Calculated properties

Crystal  Space group  Functional  Remark  Enthalpy of formation [eV per atom]  expt.
IrIn4  Im-3m  DFT (PBEsol)  -  0.00  -
InTe2  C2/m  PET-OMAD-S (machine-learned potential)  -  -0.18  -
FeIn₄  No. 229  PET-OMat-S (machine-learned potential)  -  0.06  -
IrSi  No. 59  DFT (LDA)  doubtful: it includes the strain energy of another functional's geometry  -0.57  IrSi (Pnma): formation enthalpy -127.6 kJ/mol, or -0.6612 eV/atom (powder, high-temperature mixing calorimetry)